First-principles data

compound, symmetry, case, functional, remark, result, lab value
HgBiO2, "C2/m, monoclinic", -, r²SCAN, doubtful: it includes the strain energy of another functional's geometry, formation energy -0.83 eV per atom, -
LiBeBi, P4/nmm, -, GGA-PBE, without LO-TO splitting, highest zone-center phonon 450 cm⁻¹, -
MoWTe4, -, "2D form, +1.5% in-plane biaxial strain", Stillinger-Weber (force field), without LO-TO splitting, highest zone-center phonon 316 cm⁻¹, -
Sn2GeTe3, "P-3m1, trigonal", +1.6% [1-100] uniaxial strain, GGA-PBE, -, lattice constant a 4.473 Å; lattice constant c 10.80 Å; density 6.203 g/cm³; mean distance to the nearest neighbour 3.112 Å; shortest distance from Te to its first shell of neighbours 3.041 Å; longest distance from Te to its first shell of neighbours 3.195 Å, -
Al3ScN4, "P-43m, cubic", -, GGA-PBE, -, static dielectric constant 10.1, "Al0.75Sc0.25N (wurtzite, P63mc): static permittivity 12.5 (film, along c, impedance spectroscopy)"
In3Ga2Sb5, "Cm, monoclinic", -, PET-MAD-S 1.6+D3(BJ) (machine-learned potential), -, volume 31.9 Å³ per atom, -
AlBSb2, "P3m1, trigonal", -, SevenNet-l3i5 (machine-learned potential), -, volume 24.2 Å³ per atom, -
Cu2NiSn, "Pm, monoclinic", -, GGA-PBE, doubtful: it includes the strain energy of another functional's geometry, formation energy -0.04 eV per atom, "Cu2NiSn (alloy, Fm-3m): formation enthalpy -56.39 kJ/mol (298 K, tin solution drop calorimetry)"
BaPbO3, Imma, started as Imma, GGA-PBEsol, -, volume 15.6 Å³ per atom, volume 15.44 Å³/atom (diffraction)
titanium(IV) sulfide, -, "2D form, at the lattice parameters of SnS2", GGA-PBE, -, mean distance to the nearest neighbour 2.497 Å; height between the outermost atoms 2.586 Å; mean distance from the Ti site to its 6 nearest neighbours 2.497 Å, -
MnCo4Ni3, "P-4m2, tetragonal", +1% [001] uniaxial strain, MACE-MPA-0 (machine-learned potential), -, "energy relative to the unstrained cell 0.624 meV/atom; uniaxial stress, positive in tension 1.819 GPa", -
InGa3O6, Cm, "+4.5% biaxial strain in the (010) plane, other dimensions held", GGA-PBE, doubtful, hole mass (harmonic mean over directions) 5.715 m_e; energy relative to the unstrained cell 42.59 meV/atom, -
Ga5AlP6, "Cm, monoclinic", "(001) biaxial strain, ε = -2%", GGA-PBE, doubtful, electron effective mass 0.35 electron masses, -
Mn4SeTe3, "P4mm, tetragonal", "(001) biaxial strain, ε = -0.5%", rev-vdW-DF2, -, volume 24.7 Å³ per atom, -
SrPd2Ga2, "I4/mmm, tetragonal", -, r²SCAN, -, formation energy -0.75 eV per atom, -
Mg2SbBr, "R-3m, rhombohedral", -, r²SCAN, -, density 3.894 g/cm³; mean distance to the nearest neighbour 2.909 Å; lattice constant a 4.295 Å; lattice constant c 20.04 Å; mean distance from the Mg site to its 6 nearest neighbours 3.002 Å, -
HfTaSi2, "Cmmm, orthorhombic", -, LDA, doubtful, density of states within about 0.2 eV of the Fermi level 0.503 states/eV per atom, -
cadmium(II) chloride, "R-3m, rhombohedral", "(0001) biaxial strain, ε = -1%", PBE+D3(BJ), -, lowest optical phonon at the zone centre (negative if imaginary) 124.9 cm⁻¹; mean electronic relative permittivity 3.469; long-wavelength refractive index (mean over directions) 1.863; birefringence (extraordinary less ordinary index) -0.172, "unstrained CdCl2 (R-3m): refractive index 1.85 (at 589 nm, middle principal value)"
NbSi, "Cmmm, orthorhombic", -, GGA-PBE, without LO-TO splitting, highest zone-center phonon 394 cm⁻¹, -
Ta4NbP5, "P-6m2, hexagonal", -, GGA-PBEsol, -, bulk modulus 212 GPa, -
GeSi6, "R3m, rhombohedral", "(0001) biaxial strain, ε = +2%", LDA, -, "hole mass (harmonic mean over directions) 0.199 m_e; energy relative to the unstrained cell 10.59 meV/atom; mean in-plane stress, positive in tension 4.060 GPa", -
MgCdZn2O4, "Cm, monoclinic", "(001) biaxial strain, ε = +1%", PBE+D4, -, calculated band gap 0.73 eV, -
AlPS2Te2, "C2, monoclinic", "(001) biaxial strain, ε = +1.5%", HSE, -, calculated smallest direct gap 1.052 eV, -
MoSTe, -, "2D form, +1% in-plane biaxial strain", Stillinger-Weber (force field), -, "energy relative to the unstrained cell 1.961 meV/atom; mean in-plane stress, positive in tension 0.938 N/m", -